Formula; Symmetry; System; Theory; Remark; Result; experiment
Cu2InAlS4; P-3m1; -; GGA-PBE; -; compression modulus 66 GPa; -
InSbSe2Te; R3m; at the lattice parameters of BiSbSe2Te; PET-OMAD-S+D3(BJ) (machine-learned potential); -; lowest ω_opt(Γ) (< 0 if imaginary) 51.67 cm⁻¹; -
ScBN2; R-3m; -; GGA-PBEsol; -; "mass density 4.221 g cm⁻³; mean nearest-neighbour distance 1.970 Å; a-axis length 2.885 Å; c lattice constant 13.72 Å; mean B-site bond distance (CN = 6) 1.913 Å"; -
ordered Hf0.25Zr0.75O2; P-4m2; biaxial ε∥ = -4.5%, (001) plane; GGA-PBEsol; -; calculated Eg 4.33 eV; -
Ti2Ta2Si3Ge; Pmm2; -; GGA-PBEsol; -; density of states N(E) averaged over approximately EF ± 0.2 eV 0.500 states/eV per atom; -
RuCo2Pd; P4/mmm; -; GGA-PBEsol; doubtful; calculated Eg 0.00 eV; -
Pt3Ni4; C2/m; spins alternating (010) planes; GGA-PBE; -; atomic volume 13.1 Å³/atom; -
CoPt3Ni4Si8; Cm; -; SevenNet-0 (machine-learned potential); -; E_f -0.59 eV per atom; -
LaY3O6; R-3; R3 atomic arrangement with 12% mixed pairs; MACE-MPA-0 (machine-learned potential); -; ΔE relative to the R3 ordered structure (50% unlike pairs) 6.328 meV/atom; -
ScIn3N4; Cm; +2.4% biaxial strain in the (001) plane; GGA-PBEsol; -; atomic volume 15.5 Å³/atom; -
Ba3AlAs3; Cmce; -; GGA-PBE; -; "a-axis length 20.10 Å; unit-cell edge length b 6.940 Å; c lattice constant 13.44 Å; mass density 4.704 g cm⁻³; mean nearest-neighbour distance 2.882 Å; smallest first-neighbour distance of arsenic 2.535 Å"; a = 19.854, b = 6.864, c = 13.285 Å (200 K, diffraction, on the paper's own axes), density = 4.87 g/cm³ (orthorhombic, 200 K, from X-ray cell)
CaPtGa; Pnma; -1% uniaxial strain along [100]; r²SCAN; -; "a-axis length 7.022 Å; unit-cell edge length b 4.433 Å; c lattice constant 7.604 Å; mass density 8.556 g cm⁻³; mean nearest-neighbour distance 2.720 Å; smallest first-neighbour distance of platinum 2.596 Å"; CaPtGa (Pnma): a = 7.184, b = 4.429, c = 7.595 Å (diffraction, on the paper's own axes)